Computed values

compound  space group  case  lab value  theory  remark  result
V₂ZnO₆  Amm2  at 4 gigapascals  -  r2SCAN meta-GGA  -  relative volume change -5.079 %
AsTaO₄  Pnc2  -  -  HSE06+BSE  -  refractive index at 589 nm including excitonic effects 2.571
InLi₂RbBr₅Cl  P1  at 2 gigapascals  -  HSE06 hybrid DFT  -  calculated bandgap energy 4.30 eV
Ru₆Hf₂B  Fm3̄m  keeping the Nb₂Ru₆B lattice  -  HSE12  -  calculated bandgap energy 0.00 eV
CuMoTiZr  F4̄3m  -  -  r²SCAN+D3(BJ)-ATM  -  average DOS within approximately ±0.2 eV of the Fermi level 0.732 states/eV per atom; Fermi-surface average of v_F 3.846 10⁵ m/s; Drude plasma energy ħω_p averaged over directions 4.545 eV; product of resistivity and electron mean free path, averaged over directions 10.08 10⁻¹⁶ Ω m²
SnAlBaH  P3m1  -  -  DFT-LDA  -  lowest Γ-point phonon frequency excluding acoustic modes (imaginary reported as negative) 106.2 1/cm
MgBaPH  P6₃mc  (0001) biaxial strain, ε = -2%  -  EV93  -  ε_∞ (isotropic average) 6.113; directionally averaged long-wavelength refractive index 2.473
BeS  P3̄m1  (0001) biaxial strain, ε = -2%  -  PBEsol+D3(BJ)  -  mean atomic volume 14.1 Å3/atom
AgCu₂Au  Pmmm  -  -  HSE06 hybrid DFT  doubtful: the k-mesh, or the interpolation on it, may be too coarse  average DOS within approximately ±0.2 eV of the Fermi level 0.241 states/eV per atom; Fermi-surface average of v_F 11.56 10⁵ m/s
PbNa₂Cl₄  Cmmm  -  -  r2SCAN meta-GGA  -  hole effective mass (harmonic mean over directions) 1.742 m_0
BeZn4SeTe4  Imm2  +1.5% biaxial strain in the (001) plane  -  DFT (PBEsol)  -  elastic strain energy 2.574 meV/atom; mean in-plane stress σ_∥ (positive = tensile) 1.061 GPa
MgSrSe₄  I222  -  -  WC  -  enthalpy of formation -1.04 eV per atom
AlHf₂  P6̄2m  keeping the Ti₂Al lattice  -  r²SCAN+rVV10  -  average DOS within approximately ±0.2 eV of the Fermi level 0.614 states/eV per atom
InGaZnO4  R3m  -  InGaZnO4 (R-3m): band gap 3.27 eV (powder, optical gap)  RS-DDH  -  calculated smallest direct gap 3.434 eV
Ga₂Zr₃Ti  Fmm2  keeping the HfZr₃Ga₂ lattice  -  TASK  -  average DOS within approximately ±0.2 eV of the Fermi level 0.957 states/eV per atom
BiRuTa  F4̄3m  -  -  HSE03  -  calculated smallest direct gap 1.344 eV
Ca₂NI  P6₃/mmc  -  -  r²SCAN+D3(BJ)-ATM  -  ε_s 13.2
Y2In3Ga3N8  P3m1  -  -  HSE06 hybrid DFT  -  crystal density 6.021 g/cm3; mean nearest-neighbor separation 2.058 Å; unit-cell edge length a 3.461 Å; lattice constant c 22.43 Å; ⟨d_NN⟩ (Y site, 4-fold coordination) 2.198 Å
MnInSn  Pmmm  -  -  PET-OMat-S (machine-learned potential)  -  bulk modulus B 31 GPa
Ga₂InFe₆Ti₃  Immm  -  -  r2SCAN meta-GGA  doubtful  mean atomic volume 13.9 Å3/atom
TaVP₂  P3̄m1  -  -  HSEsol  -  calculated bandgap energy 0.00 eV
hexagonal Ga₂S₃  -  -  Ga2S3 (γ, F-43m): static permittivity 7.5 (298 K, infrared reflectivity)  DFT (PBEsol)  -  ε_s 10.4
Sb2GeS  I-42d  -  -  DFT (PBEsol)  -  lowest Γ-point phonon frequency excluding acoustic modes (imaginary reported as negative) -112.1 1/cm
Cu2CoSiSe4  Fmm2  -  -  DFT (PBEsol)  -  mean atomic volume 20.0 Å3/atom
In₂ZnCl₄  C2/m  -  -  DFT-LDA  doubtful: it includes the strain energy of another functional's geometry  enthalpy of formation -1.04 eV per atom
LaY2Cu3O6  C2/m  -  -  r2SCAN meta-GGA  doubtful  electron band mass 0.74 m_0
TiLiNO  Pmmn  -  -  DFT (PBEsol)  -  lowest Γ-point phonon frequency excluding acoustic modes (imaginary reported as negative) 113.0 1/cm
Zn3Cu  Pmmm  -  Zn3Cu (phase not stated): formation enthalpy -33.5 kJ/mol (298 K)  PET-OMAD-S (machine-learned potential)  -  enthalpy of formation -0.07 eV per atom
scheelite ZrGeO₄  -  (001) biaxial strain, ε = -0.75%  -  HSE06 hybrid DFT  -  strain along the (001) plane normal 0.665 %
MoNbN  P31m  -  -  DFT (PBEsol)  -  resistivity ρ at 300 K 64.1 μΩ·cm
Mg₅S₄Se  R3m  -  -  SevenNet-l3i5 (machine-learned potential)  without LO-TO splitting  ω_max(Γ) 392 1/cm
orthorhombic LaGaO3  Pnma  -  -  DFT (PBEsol)  without LO-TO splitting  ω_max(Γ) 682 1/cm